Calculated properties

BaSnS3 (barium tin sulfide) in C2/m, #12 by HSE => ΔEf -1.2 eV per atom
Au3SnBiSb (gold tin bismuth antimonide) in Cmcm, #63 by HSE => ΔEf 0.0 eV per atom
Ga5N2As3 in I-4m2, #119 by GGA-PBEsol => ΔEf -0.2 eV per atom
KLiTa2O6 (potassium lithium tantalum oxide) in Fm-3m, #225 by r²SCAN => ΔEf -2.8 eV per atom
Cd3Hg2S4Te in R3m, #160 by GGA-PBEsol => ΔEf -0.4 eV per atom
Zr3Te in Pm-3n by SCAN+rVV10 => ΔEf -0.5 eV per atom
GeSb3 in R-3m, #166 by HSE => ΔEf 0.1 eV per atom
Nb2Se5 (niobium selenide) in C2/c, #15 by GGA-PBEsol => ΔEf -0.5 eV per atom
Nb3CN2 in I4/mmm by MS0 => ΔEf -0.8 eV per atom
BaPd2Sb (barium palladium antimonide) in R-3m, #166 by LDA+SOC (remark: doubtful: it includes the strain energy of another functional's geometry) => ΔEf -0.7 eV per atom
Be2Mg2STe3 in P-4m2, #115 by HSE => ΔEf -0.8 eV per atom
BaYTe2 (barium yttrium telluride) in R-3m, #166 by MACE-MPA-0 (machine-learned potential) => ΔEf -1.6 eV per atom
TeAsI in P63mc, #186 by LDA => ΔEf -0.3 eV per atom
L12 ZrAl3 in Pm-3m by optB88-vdW => ΔEf -0.5 eV per atom; vs experiment: ZrAl3 (I4/mmm): formation enthalpy -196 kJ/mol (Knudsen effusion)
NbMoAl10 in P312 by PET-OMat-S (machine-learned potential) => ΔEf -0.2 eV per atom
In4Al3GaO12 (indium aluminum gallium oxide) in P-1, #2 by GGA-PBEsol => ΔEf -2.2 eV per atom
MgIn2HfO6 in R3 by GGA-PBEsol => ΔEf -2.4 eV per atom
Li2GaAlSe4 in I-42m by r²SCAN+D4+SOC => ΔEf -1.1 eV per atom
ilmenite-type MgGeO3 in R-3 by r²SCAN+D3(BJ) => ΔEf -2.4 eV per atom; vs experiment: MgGeO3 (phase not stated): formation enthalpy -1208.3 kJ/mol, or -2.5046 eV/atom (298 K)
intermetallic Ti2ZnNi3Al2 in P-4m2, #115 by r²SCAN-L => ΔEf -0.5 eV per atom
La2Pd2Ge (lanthanum palladium germanide) in Immm, #71 by r²SCAN => ΔEf -0.9 eV per atom
KBaHgAs in F-43m by r²SCAN => ΔEf -0.8 eV per atom
K2Pb2S3 in C2/m by PET-MAD-S 1.6+D3(BJ) (machine-learned potential) => ΔEf -1.0 eV per atom
CdZnSi2P4 in I-4, #82 by GGA-PBEsol => ΔEf -0.3 eV per atom